| Crystal | Symmetry | Theory | E_f [eV per atom] | experimental value |
|---|---|---|---|---|
| GeS2 | P42/nmc | LDA | -0.4 | GeS2 (P21/c): formation enthalpy -125 kJ/mol (at 298 K, by fluorine bomb calorimetry) |
| Ti2Ni3 | Cmcm | r²SCAN | -0.4 | - |